How well do first-principles methods describe K3SnTe3 (P21/c)?

Volume. Calculations give 39.53 Å³/atom with r2SCAN+rVV10. Measurements give 40.08 Å³/atom (diffraction).